Computed values

1. Al$_{3}$PAs$_{2}$ (space group Immm): PBEsol V/N 17 Å^3/atom
2. YKCs$_{2}$Br$_{6}$ (space group Fm$\bar{3}$m), +3.6% biaxial strain in the (001) plane, other dimensions held: B3PW91 calculated energy band gap 5.7 eV
3. tungsten sulfoselenide (space group Imm2): HSE06+D3 calculated density 8.541 g/cm³, mean NN distance 2.429 angstrom, length of lattice vector a 3.204 angstrom, b lattice parameter 25.85 angstrom, cell parameter along the c axis 5.537 angstrom
4. Al$_{5}$In$_{3}$PAs$_{7}$ (space group Pm): LDA effective mass of electrons 0.07 m0
5. Hg$_{3}$ZnBeTe$_{5}$ (space group Pm), -2% biaxial strain in the (001) plane: r2SCAN V/N 31 Å^3/atom
6. In$_{3}$Rh$_{4}$Sc (space group Pmmm), +3% uniaxial strain along [010]: PBEsol average DOS within approximately ±0.2 eV of the Fermi level 0.327 states/eV per atom, E$_{strain}$ 6.618 meV atom⁻¹, σ (uniaxial, tension positive) 4.495 GPa
7. NiCoSi (space group P4/nmm): PBEsol calculated density 7.230 g/cm³, mean NN distance 2.240 angstrom, length of lattice vector a 3.400 angstrom, cell parameter along the c axis 5.789 angstrom, mean bond length between the Ni site and its 9 nearest neighbours 2.540 angstrom
8. Sn$_{2}$CrO$_{6}$ (space group P4$_{2}$/mnm): r2SCAN magnetic moment 0.2 Bohr magnetons per atom
9. Sc2Pt8As (space group P4/mmm): PBEsol average DOS within approximately ±0.4 eV of the Fermi level 0.396 states/eV per atom
10. MnTe (space group P63/mmc): LDA (remark: not the ground state; doubtful: it includes the strain energy of another functional's geometry) ΔH$_{f}$ 0.2 eV/atom; vs observed: formation enthalpy = -109 kJ/mol (at 298 K, from electromotive forces at 300–450 K)
11. GaVO4 (space group I41/a): PBEsol effective mass of electrons 1.77 m0
12. IrSbTe (space group Pmn2$_{1}$): PBEsol lowest optical phonon frequency at Γ (imaginary shown as negative) 86.84 1/cm